First-principles data

Task: estimate the r2SCAN+rVV10 result for Cu₃BrCl₂ (P4₂/mmc, #131).
Answer: volume 25.0 Å³ per atom

Q: What does optB88-vdW give for GeTe (Pnma, #62)?
A: The volume is 28.1 Å³ per atom.
Measurements on GeTe (Fm-3m) find a volume of 26.81 Å³/atom (diffraction).

Q: What does hybrid DFT (HSE06) give for the nickel molybdenum oxide NiMo₂O₆ (Pbcn, #60)?
A: The volume is 10.8 Å³ per atom.

Q: What does PBE0 give for cubic K₂SiF₆ (Fm3̄m, #225)?
A: The volume is 15.3 Å³ per atom.
Experimentally, it has a volume of 14.99 Å³/atom (diffraction).

Q: What does DFT (PBE) give for Sr2Sb2O2Se3 (C2/m)?
A: The volume is 24.6 Å³ per atom.
When Sr2Sb2O2Se3 (P21/c) is measured, the volume is 24.05 Å³/atom (295 K, diffraction).

Task: estimate the DFT (PBE) result for La₂GeHI (R3m, #160).
Answer: volume 27.2 Å³ per atom

Task: estimate the r2SCAN+rVV10 result for the lithium manganese telluride Li₂Mn₃Te₄ (P3̄m1, #164).
Answer: volume 26.1 Å³ per atom

Q: What does r2SCAN+rVV10 give for Cs2Ag2TiTe4 (C222)?
A: The volume is 35.2 Å³ per atom.

Q: What does DFT (r2SCAN) give for the Na-Au compound Na₂Au (I4/mcm, #140)?
A: The volume is 24.9 Å³ per atom.
Measurements on it find a volume of 25.31 Å³/atom (diffraction).

Q: What does DFT (r2SCAN) give for Ba3TiTc2O9 (P4/mmm)?
A: The volume is 13.0 Å³ per atom.

Task: estimate the r2SCAN+rVV10 result for the sodium calcium gadolinium telluride NaCa₂GdTe₄ (I4/mmm, #139).
Answer: volume 31.5 Å³ per atom

Task: estimate the DFT (r2SCAN) result for the lead zinc fluoride Pb₂ZnF₆ (I4/mmm, #139).
Answer: volume 13.7 Å³ per atom

Q: What does DFT (r2SCAN) give for the copper cobalt sulfide CuCo₂S₄ (Fd3̄m, #227)?
A: The volume is 15.0 Å³ per atom.
In the lab, CuCo2S4 (Fd-3m) shows a volume of 15.14 Å³/atom (diffraction).

Task: estimate the hybrid DFT (HSE06) result for the potassium copper fluoride K₃Cu₂F₇ (Immm, #71).
Answer: volume 14.8 Å³ per atom
As measured, K3Cu2F7 (I4/mmm) has a volume of 14.77 Å³/atom (diffraction).

Task: estimate the r2SCAN+rVV10 result for the barium gallium tin nitride Ba₂GaSnN (P2₁/m, #11).
Answer: volume 29.0 Å³ per atom

Task: estimate the DFT (PBEsol) result for the Pr-Mg-Pd-Sn compound PrMg₂PdSn (I4/mmm, #139).
Answer: volume 22.3 Å³ per atom

Task: estimate the r2SCAN+rVV10 result for the cesium barium bromide Cs₄BaBr₆ (R3̄c, #167).
Answer: volume 43.8 Å³ per atom

Task: estimate the DFT (PBE) result for the cesium lutetium magnesium telluride CsLuMgTe₃ (Cmcm, #63).
Answer: volume 38.2 Å³ per atom

Q: What does DFT (r2SCAN) give for Li₂I₂O₈ (P1, #1)?
A: The volume is 15.5 Å³ per atom.
Measurements on Li2I2O8 (P21/c) find a volume of 14.40 Å³/atom (diffraction).

Task: estimate the DFT (r2SCAN) result for the strontium calcium rhodium hydride SrCaRhH₅ (P4/nmm, #129).
Answer: volume 12.7 Å³ per atom

Q: What does DFT (r2SCAN) give for the platinum rhodium oxide PtRh₂O₄ (P2/m, #10)?
A: The volume is 11.3 Å³ per atom.

Task: estimate the HSEsol result for Cd₄Br₃Cl₅ (Pm, #6).
Answer: volume 28.5 Å³ per atom

Q: What does DFT (r2SCAN) give for B2 FeV?
A: The volume is 12.6 Å³ per atom.
Experiment gives FeV (Pm-3m) a volume of 12.32 Å³/atom (diffraction).

Q: What does DFT (PBE) give for LiLaTe2 (Pnma)?
A: The volume is 31.2 Å³ per atom.

Task: estimate the hybrid DFT (HSE06) result for Be₂Tl₂NaCsF₈ (P3m1, #156).
Answer: volume 18.4 Å³ per atom

Task: estimate the DFT (r2SCAN) result for the silver bismuth cadmium selenide AgBiCd₂Se₄ (P3m1, #156).
Answer: volume 28.7 Å³ per atom

Task: estimate the r2SCAN+U result for Rb2K2V4O11 (C2).
Answer: volume 16.5 Å³ per atom

Task: estimate the r2SCAN+U result for KLaBiFeO6 (C2/c).
Answer: volume 13.3 Å³ per atom

Q: What does r2SCAN+U give for FeNa₃OCl₄ (P2₁/m, #11)?
A: The volume is 22.4 Å³ per atom.

Q: What does r2SCAN+rVV10 give for ThS₂O₈ (I4/m, #87)?
A: The volume is 15.1 Å³ per atom.

Task: estimate the DFT (r2SCAN) result for the lithium iron oxide LiFe₂O₃ (P2₁, #4).
Answer: volume 11.0 Å³ per atom

Task: estimate the DFT (r2SCAN) result for YCuGa (Pnma).
Answer: volume 18.8 Å³ per atom